DFT results

[PBEsol] MnFeTi4O8 in F-43m, +2% biaxial strain in the (001) plane, other dimensions held: net spin moment = 0.43 Bohr magnetons per atom
[MACE-MPA-0+D3(BJ) (machine-learned potential)] HfSnSe4 in P-3m1, +0.8% biaxial strain in the (0001) plane: total energy per atom referenced to zero strain = 1.266 meV/atom, average in-plane stress (σxx + σyy)/2 (tensile > 0) = 0.981 GPa
[PBE+U] Pb2ZrTiO6 in I4/m: atomic volume = 13.5 Å³ per atom
[SevenNet-0 (machine-learned potential)] Cr₂MnSb₃ in P-3m1: E_form = 0.00 eV atom⁻¹
[GW (G0W0@LDA)] KF in Fm-3m, +2% uniaxial strain along [001]: calculated minimum direct energy gap = 10.12 eV; vs experiment: unstrained KF (Fm-3m): band gap = 10.8 eV
[PBE] HfNb2VC4 in R3m, -0.5% biaxial strain in the (0001) plane: relative change in the (0001) interplanar spacing = 0.329 %
[PBE] wurtzite SnC in P63mc (remark: doubtful): ε(0) = 14.0
[MACE-MPA-0 (machine-learned potential)] MnCoPtNi in Pmmm: E_form = -0.19 eV atom⁻¹
[PBEsol] CuPt-ordered InGaP₂, at 1 GPa: calculated electronic band gap = 0.72 eV; vs experiment: InGaP2 (CuPt-ordered, R3m) at ambient pressure: band gap = 1.8 eV (298 K, approximate, spontaneously ordered sample)
[LDA] molybdenum (Mo) in Im-3m: DOS near EF (about ±0.2 eV) = 0.622 states/eV per atom, average band velocity magnitude at EF = 8.050 10⁵ m/s
[PBEsol] TiTaSiGe in Pmmm, biaxially strained by -4.5% in the (001) plane: length of lattice vector a = 3.411 Å, cell parameter along the b axis = 4.399 Å, unit cell dimension c = 7.934 Å, crystal density = 9.194 g cm⁻³, ⟨dNN⟩ = 2.596 Å, shortest Si–X distance (X in the first shell) = 2.584 Å
[PBEsol] In₂GaAl₂P₅ in Imm2: harmonic average of the effective mass of holes over crystal directions = 0.384 mₑ
[PBEsol+SOC] WSSe, 2D sheet, under an in-plane biaxial strain of +0.8%: effective mass of electrons = 0.40 mₑ
[PBE+D3(BJ)] Al₄TeSeS₂ in P3m1: crystal density = 3.233 g cm⁻³, ⟨dNN⟩ = 2.438 Å, length of lattice vector a = 3.722 Å, unit cell dimension c = 16.21 Å, ⟨d⟩ from the Al site to its 4 NNs = 2.472 Å
[PBE+D3(BJ)] ReSTe in P-6m2, at 6 GPa: DOS near EF (about ±0.2 eV) = 0.725 states/eV per atom, spin polarisation of the electronic states near the Fermi level = 15.16 %
[LDA] strontium hafnium oxide (SrHfO₃) in Cmcm (remark: doubtful: it includes the strain energy of another functional's geometry): E_form = -3.71 eV atom⁻¹; vs experiment: SrHfO3 (monoclinic): formation enthalpy = -1783.6 kJ/mol (298 K)